DFT results

In2YAl3N6 in Cm (+1% biaxial strain in the (001) plane, other dimensions held) was studied in GGA-PBEsol, where its mean nearest-neighbour (NN) spacing equals 1.971 Å, its min. Y–1NN distance equals 2.171 Å and its maximum first-shell Y–neighbour separation r_max equals 2.234 Å. orthorhombic GeS (+3% isotropic strain within the (100) plane) was studied in GW (G0W0@PBE), where its calculated direct band gap equals 1.921 eV. When unstrained GeS (Pnma) is measured, the smallest direct gap is 1.7 eV (single crystal, 20 K, photoreflectance). A sheet of HfTiS6 (-1% biaxial strain in its plane) was studied in GGA-PBEsol (remark: doubtful), where its electron affinity (EA) equals 5.28 eV. Within GGA-PBE, LiAg3Cl4 in C2/m (+1.5% isotropic strain within the (001) plane) is found to have an a-axis lattice constant of 13.15 Å, a lattice constant b of 3.930 Å, a c of 6.677 Å, a calculated density of 4.620 g/cc, a mean nearest-neighbour (NN) spacing of 2.703 Å and a min. Li–1NN distance of 2.649 Å. Within GGA-PBEsol, ZrNbTi2Si4 in Pmmm (under an applied pressure of 2.5 GPa) is found to have a V/N of 15.1 Å^3/atom. Within r2SCAN meta-GGA, MnRhNiSn in F-43m (at 20 GPa) is found to have a net spin moment of 1.13 Bohr magnetons per atom. Experiment gives MnRhNiSn (L2_1 Heusler, Fm-3m) at ambient pressure a saturation moment per atom of 1.01 μB. Within GGA-PBEsol, cubic SrF2 is found to have a V/N of 16.0 Å^3/atom. Experiment gives it a volume of 16.26 Å³/atom (diffraction). Within SevenNet-l3i5+D3(BJ) (machine-learned potential), KNaFeF4 in I4mm is found to have a V/N of 15.2 Å^3/atom. Heusler FeCo2Ge was studied in r2SCAN meta-GGA, where its ΔHf equals -0.23 eV atom⁻¹. In experiments on it, the formation enthalpy is -0.12 eV per atom (give or take 0.022, at 298 K, by direct synthesis calorimetry). Within HSE06 hybrid DFT, ordered Cd0.5Zn0.5S in P3m1 is found to have a calculated direct band gap of 2.594 eV. MoSeTe in P-6m2 was studied in DFT-LDA, where its V/N equals 21.6 Å^3/atom. Within r2SCAN meta-GGA, CuNiCrF6 in P321 is found to have a maximum spin magnetic moment on a single atom of 3.040 μB.